compound; symmetry; case; theory; remark; result; measured
GaAlPSb; P2221; -; r2SCAN; -; E_f -0.36 eV atom⁻¹; -
AgGaSe2 (silver gallium diselenide); #166; -; optB88-vdW; -; calculated VBM–CBM gap 0.00 eV; AgGaSe2 (I-42d): band gap 1.7 eV (optical absorption edge)
In1 P1 S2 Se2; #5; -; r2SCAN+D3(BJ); -; calculated Eg^dir 2.460 eV; -
Br1 Cs1 F2; #166; ε_biax = -1.5% in the (0001) plane; MACE-MPA-0 (machine-learned potential); -; mean atomic volume 24.5 Å^3/atom; -
zinc tin selenide ZnSnSe3; #148; -; LDA; -; E_f -0.37 eV atom⁻¹; -
C1 La3 Sb1; #221; -; r2SCAN; -; calculated VBM–CBM gap 0.00 eV; -
rubidium bromide RbBr2; #139; -; optB88-vdW; without LO-TO splitting; highest-frequency Γ mode without LO–TO splitting 205 1/cm; -
Ni4 Sc1 Sr2 Y1 Zn2; #21; -; PBEsol; -; "electronic DOS in a window of about ±0.2 eV centered on the Fermi energy 0.637 states/eV per atom; polycrystalline shear modulus in the Voigt-Reuss-Hill approximation 26.34 GPa; E_Hill 70.47 GPa; Hill-averaged Poisson ratio 0.338; vL (polycrystal) 4.291 km s⁻¹; speed of sound (shear waves, polycrystal) 2.125 km s⁻¹"; -
Ca-Pd-Sn compound Ca2Pd3Sn2; #160; -; PBEsol; -; "lowest ω_opt(Γ) (< 0 if imaginary) 63.21 1/cm; e-ph resistivity at room temperature (I ∥ ab) 31.04 μΩ·cm; c-axis electron-phonon resistivity at room temperature 38.91 μΩ·cm; total EPC strength λ 0.639; average distance an electron travels between collisions at room temperature 5.106 nm"; -
B1 Cu2 Se4 Tl1; #82; -; PBEsol; -; "ρ 6.615 g/cm³; average nearest-neighbour interatomic distance 2.240 Å; a-axis lattice constant 5.482 Å; cell length c 11.00 Å; mean interatomic distance between boron and its 4 nearest neighbouring atoms 2.086 Å; mean interatomic distance between thallium and its 4 nearest neighbouring atoms 2.669 Å"; -
O8 Si1 Sn1 Zn4; #82; -; PBEsol+D3(BJ); doubtful: it includes the strain energy of another functional's geometry; E_f -1.72 eV atom⁻¹; -
Hg2Zn3S5; R3m; -; PET-MAD-S 1.6 (machine-learned potential); -; "lowest ω_opt(Γ) (< 0 if imaginary) 17.75 1/cm; mean κ_lat (T = 300 K) 1.065 W/m-K; κL perpendicular to c at room temperature 1.445 W/m-K; κph ∥ c at room temperature 0.306 W/m-K; mean phonon thermal conductivity κph at room temperature, excluding phonon-isotope scattering 1.087 W/m-K"; -
Zr-Ag compound Zr2Ag3; #139; -; HISS; -; mean atomic volume 19.5 Å^3/atom; -
CsSrIrH6; F-43m; -; AK13; doubtful; me* 2.24 mₑ; -
Ag1 O1 Se1 Y1; #129; -; MACE-MPA-0 (machine-learned potential); -; mean atomic volume 18.9 Å^3/atom; -
Sr-Ca-Pt-Zn compound SrCaPtZn; #216; -; PBEsol; -; mean atomic volume 23.3 Å^3/atom; -
Br4 C6 O6 Ru2; #12; under 2 GPa; r2SCAN+D3(BJ); -; mean atomic volume 17.3 Å^3/atom; -
Cu2O; Pn-3m; -; LDA; -; mean atomic volume 12.4 Å^3/atom; volume 12.97 Å³/atom (diffraction)
cadmium mercury zinc sulfide Cd3Hg2ZnS6; #156; -; PET-OMAD-S (machine-learned potential); -; "C44 14.26 GPa; Hill-averaged Poisson ratio 0.376; vL (polycrystal) 3.784 km s⁻¹; speed of sound (shear waves, polycrystal) 1.686 km s⁻¹; θD from the mean sound velocity 196.3 K"; -
B1 Mg2 O1 Sc6; #225; -; SevenNet-0 (machine-learned potential); -; E_f -0.78 eV atom⁻¹; -
InGaP2; P3m1; -; r2SCAN; -; E_f -0.40 eV atom⁻¹; -
C6 N6 Na2 Ru1 Zn1; #225; -; PBEsol; -; E_f 0.04 eV atom⁻¹; -
Hf-Rh-Zn-Ga compound HfRh4Zn2Ga; #123; -; HSE06; -; "electronic DOS in a window of about ±0.2 eV centered on the Fermi energy 0.143 states/eV per atom; polycrystalline shear modulus in the Voigt-Reuss-Hill approximation 92.97 GPa; E_Hill 241.6 GPa; C11 325.2 GPa; C12 117.8 GPa; C13 152.3 GPa"; -
platinum telluride PtTe; #166; -1.2% [1-100] uniaxial strain; rVV10; -; lowest ω_opt(Γ) (< 0 if imaginary) 80.43 1/cm; -
Ta-Ni-Al compound TaNi2Al; #123; -; HSE06; -; mean atomic volume 12.8 Å^3/atom; -
La1 N1 Ru2 Si2; #139; -; PBEsol; -; calculated VBM–CBM gap 0.00 eV; -
Ca-Zn-Sn compound CaZnSn; #186; -; LDA; without LO-TO splitting; highest-frequency Γ mode without LO–TO splitting 233 1/cm; -
Ca1 F1 H1 O1; #160; ε_biax = -0.8% in the (0001) plane; HSE06; without LO-TO splitting; highest-frequency Γ mode without LO–TO splitting 3735 1/cm; -
MgYScPt2; I-4m2; -; SevenNet-0 (machine-learned potential); -; E_f -1.00 eV atom⁻¹; -
Sc-Co-Al compound ScCoAl5; #123; -; r2SCAN; -; E_f -0.49 eV atom⁻¹; -
Al3 As3 Ga1 P1; #8; keeping the GaAl3PSb3 lattice; HSE06; -; calculated Eg^dir 1.131 eV; -
SrSnH6; Fm-3m; -; HSE06; -; calculated Eg^dir 3.241 eV; -